DFT results

NaSnVO4 [#74]; r2SCAN; volume: 12.5 Å³/atom
MgInBr3 [#12], treated as non-magnetic; r2SCAN+U+rVV10; volume: 29.4 Å³/atom [measured: MgInBr3 (Pnma): volume 28.69 Å³/atom (diffraction)]